First-principles data

Measurements on ZrO2 (P42/nmc) find a band gap of 5.8 eV (tetragonal). ZrO2 [P42/nmc] was studied in HSE06@PBE, where its calculated band gap equals 6.12 eV.

lead iron tantalate [P4/mmm, #123] (+3.6% [110]/[001] shear strain) was studied in DFT (PBEsol) (remark: not the ground state), where its net moment equals 0.38 μB/atom.

ZrSi7C8 [P3m1, #156] was studied in DFT-LDA, where its volume equals 10.9 Å³/atom.

Within rSCAN, Zr2GeSiO8 [I-4, #82] (biaxially strained by -3% in the (001) plane) is found to have a calculated band gap of 4.94 eV.

AgAsO2 [C2, #5] (+1.5% [001] uniaxial strain) was studied in HSE06@PBE, where its calculated band gap equals 3.55 eV.

GeSi4C4Sn [Imm2] (-3% biaxial strain in the (001) plane) was studied in DFT (PBEsol) (remark: doubtful), where its energy relative to the unstrained cell equals 22.02 meV/atom.

Within MACE-MPA-0 (machine-learned potential), GeSi2O6 [C2, #5] (+1.2% [001] uniaxial strain) is found to have a volume of 13.7 Å³/atom.

Within r2SCAN meta-GGA, RuCo [R-3m, #166] is found to have a net moment of 0.00 μB/atom.

Within SevenNet-0 (machine-learned potential), TaCdSe2 [P-6m2, #187] is found to have a lowest optical phonon at the zone centre (negative if imaginary) of 37.03 cm⁻¹.

Experiment gives CdZnSe2 (alloy, F-43m) a band gap of 2.1 eV (experimental value quoted from Adachi's 2009 compilation). Within DFT (PBE), CdZnSe2 [R3m] is found to have a calculated smallest direct gap of 0.619 eV.

Within PET-OMat-S (machine-learned potential), Ti2Ag [I4/mmm, #139] is found to have a volume of 17.3 Å³/atom.

ordered GaSe0.5S0.5 [P-6m2, #187] was studied in DFT-LDA, where its calculated band gap equals 1.05 eV.